{"compound": "β-Ca3Al2N4", "method": "DD-r2SCANH", "computed band-gap energy [eV]": 4.38}
{"compound": "KSbS2", "space_group": "Cc", "method": "HSE06", "computed band-gap energy [eV]": 2.39, "measured": "KSbS2 (C2/c): band gap 1.67 eV (polycrystal, 300 K, database entry flagged as not calculated)"}
{"compound": "Tl4ZnTe3", "space_group": "Iba2", "method": "HSE06", "computed band-gap energy [eV]": 0.79}
{"compound": "Cs3MnSiO5", "space_group": "Pmc21", "method": "r2SCAN+U", "computed band-gap energy [eV]": 2.26}
{"compound": "RbGaSe2", "space_group": "I-42d", "method": "HSE06", "computed band-gap energy [eV]": 2.69}
{"compound": "LaEu3Rh2Si6", "space_group": "P6/mmm", "method": "r2SCAN", "computed band-gap energy [eV]": 0.00}
{"compound": "LuHfSbO6", "space_group": "P-31c", "method": "r2SCANh", "computed band-gap energy [eV]": 5.22}
{"compound": "Ba3Nd2O6", "space_group": "R-3", "method": "r2SCAN", "remark": "4f levels left out", "computed band-gap energy [eV]": 2.87}
{"compound": "cubic RbPbF3", "method": "HSE06", "computed band-gap energy [eV]": 3.87}
{"compound": "Ba4NI4F", "space_group": "Pban", "method": "HSE06", "computed band-gap energy [eV]": 2.50}
{"compound": "Ta5SnSi2", "space_group": "I4/mcm", "method": "r2SCAN", "computed band-gap energy [eV]": 0.00}
{"compound": "Rb2Cd2O3", "space_group": "P21/c", "method": "DD-r2SCANH with spin-orbit coupling", "computed band-gap energy [eV]": 2.79}
{"compound": "Li2ZnGeO4", "space_group": "I-42m", "method": "HSE06", "computed band-gap energy [eV]": 4.92}
{"compound": "NaMgI3", "space_group": "C2/m", "method": "HSE06", "computed band-gap energy [eV]": 4.30}
{"compound": "CuAl2PN4", "space_group": "Pmn2_1", "method": "r2SCAN", "computed band-gap energy [eV]": 2.63}
{"compound": "La2GeI2", "space_group": "Pmc2_1", "method": "HSE06", "computed band-gap energy [eV]": 0.00}